DFT results

Task: estimate the r2SCAN result for Nb2CrB6 (#191).
Answer: net magnetization 0.3 μ_B/atom

Task: estimate the r2SCAN+rVV10 result for Na2In2GeS6 (Fdd2).
Answer: net magnetization 0.0 μ_B/atom

Task: estimate the r2SCAN+rVV10 result for Au2(Se2O5)(SeO3)2 (#15).
Answer: net magnetization 0.0 μ_B/atom

Q: What does r2SCAN give for BaRuTeO6 (#149) (remark: the magnetic order is undecided)?
A: The net magnetization is 0.0 μ_B/atom.

Task: estimate the r2SCAN+U result for CoIn2CrO6 (#14).
Answer: net magnetization 0.3 μ_B/atom

Task: estimate the PBE result for GdAl2 (P63/mmc).
Answer: net magnetization 2.4 μ_B/atom
In the lab, GdAl2 (Fd-3m) shows a saturation moment per atom of 2.277 μB (pendulum magnetometer).

Q: What does HSEsol give for LiAlPoTe (I212121)?
A: The net magnetization is 0.0 μ_B/atom.

Task: estimate the HSE06 result for Lu3O4F (#166).
Answer: net magnetization 0.0 μ_B/atom

Q: What does r2SCAN give for NbO2 (#88)?
A: The net magnetization is 0.0 μ_B/atom.

Q: What does r2SCAN give for Hf2Nb2BC3 (#123)?
A: The net magnetization is 0.0 μ_B/atom.

Q: What does r2SCANh give for CdS2O7 (#4)?
A: The net magnetization is 0.0 μ_B/atom.

Q: What does r2SCAN+U give for CrGe2O6 (P42/mnm) (remark: the magnetic order is undecided)?
A: The net magnetization is 0.0 μ_B/atom.

Q: What does PBE give for Cr3GeN (#113)?
A: The net magnetization is 0.1 μ_B/atom.

Task: estimate the r2SCAN result for KBa2CuO4 (#139).
Answer: net magnetization 0.0 μ_B/atom

Task: estimate the r2SCAN+rVV10 result for HgPo (#225).
Answer: net magnetization 0.0 μ_B/atom

Task: estimate the PBE result for NaLi(BF4)2 (#12).
Answer: net magnetization 0.0 μ_B/atom